Simulation summary

compound	symmetry	case	experiment	functional	remark	result
cubic lead iron tantalate	Fm-3m	-	Pb2FeTaO6 (alloy, R3m): ordered moment = 3.08 μB (for Fe, 10 K, neutron powder diffraction)	r²SCAN0	-	largest atomic spin magnetic moment 4.315 μB
tetragonal chromium mononitride	I4/mmm	+2.25% shear, axes [110] and [001]	unstrained CrN (phase not stated): ordered moment = 2.36 μB (for Cr, 4.2 K, low-temperature distorted phase, neutron diffraction)	DFT (LDA)	-	largest atomic spin magnetic moment 1.917 μB
galaxite (manganese aluminum oxide)	-	-	ordered moment = 3.58 μB (spinel, for Mn, 4.2 K, tetrahedral site, inversion 0.042, not corrected for inversion, neutron diffraction)	DFT (PBE)	not the ground state	largest atomic spin magnetic moment 4.462 μB
tetragonal Cl4CsMnRb	I4mm	collinear AFM, moments changing sign from one (101) plane to the next	-	DFT (PBE)	-	largest atomic spin magnetic moment 4.428 μB; energy referenced to the solution from a ferromagnetic initial guess -35.95 meV per Mn atom
orthorhombic Cl4EuZn	Pnna	-	-	PBE+U	-	largest atomic spin magnetic moment 6.740 μB
rhombohedral HfO6PbTi2	R32	-	-	hybrid DFT (HSE06)	-	largest atomic spin magnetic moment 0.637 μB
monoclinic AlEuP2Zn	P2_1/m	-	-	DFT (PBE)	-	largest atomic spin magnetic moment 6.549 μB
MnSiO3	C2/c	-	-	DFT (r2SCAN)	-	largest atomic spin magnetic moment 4.570 μB
cubic EuHfO6SrZr	F-43m	under 2 GPa pressure	-	DFT (PBE)	-	largest atomic spin magnetic moment 6.658 μB
trigonal cobalt bromide	P-3m1	-	ordered moment = 2.8 μB (for Co, neutron diffraction)	r²SCAN+rVV10	-	largest atomic spin magnetic moment 2.583 μB
trigonal Co2O9Ta2Zn2	P-3c1	-	-	PBE+U	-	largest atomic spin magnetic moment 2.710 μB
cubic Bi4F6Fe3O6	I-43m	-	-	DFT (r2SCAN)	-	largest atomic spin magnetic moment 3.690 μB
rhombohedral CoFe3Sb4V5	R3m	-	-	DFT (PBE)	-	largest atomic spin magnetic moment 0.010 μB
nickel(II) iodide	-	two-dimensional crystal	-	DFT (LDA)	-	largest atomic spin magnetic moment 1.142 μB
orthorhombic NbO4V	Pmma	-	-	hybrid DFT (HSE06)	-	largest atomic spin magnetic moment 1.159 μB
tetragonal Ge2Ni4Sr	I4/mcm	-	-	DFT (PBE)	-	largest atomic spin magnetic moment 0.000 μB
trigonal InO8ScV2	P-3m1	-	-	DFT (r2SCAN)	-	largest atomic spin magnetic moment 0.000 μB
Cr2TeO6	P42/mnm	+1.5% biaxial strain in the (001) plane	unstrained Cr2TeO6 (P42/mnm): ordered moment = 2.45 μB (for Cr, 4.2 K)	DFT (PBE)	not the ground state	largest atomic spin magnetic moment 2.766 μB; average in-plane stress (σxx + σyy)/2 (tensile > 0) 4.928 GPa
rutile cobalt fluoride	-	-4.5% biaxial strain parallel to (001), zero out-of-plane strain	unstrained CoF2 (rutile, P42/mnm): ordered moment = 2.57 μB (powder, for Co, neutron diffraction)	PBE+U	-	largest atomic spin magnetic moment 2.670 μB
C2/c clinoferrosilite (ferrous metasilicate)	-	spin-polarized, FM	-	LDA+U	-	largest atomic spin magnetic moment 3.592 μB
PbMn2SeTe2	Imm2	-	-	DFT (LDA)	-	largest atomic spin magnetic moment 4.156 μB
trigonal CoF6FeK	P321	-	-	PBE+U	-	largest atomic spin magnetic moment 4.410 μB
SmAsO4	I41/a	-3.6% uniaxial strain along [100], other dimensions held	-	DFT (PBEsol)	-	largest atomic spin magnetic moment 4.948 μB; E(ε) − E(0) 11.92 meV atom⁻¹; σ (uniaxial, tension positive) -8.775 GPa
tetragonal F4FeKNa	I4mm	under 12 GPa pressure	-	DFT (PBEsol)	-	largest atomic spin magnetic moment 3.186 μB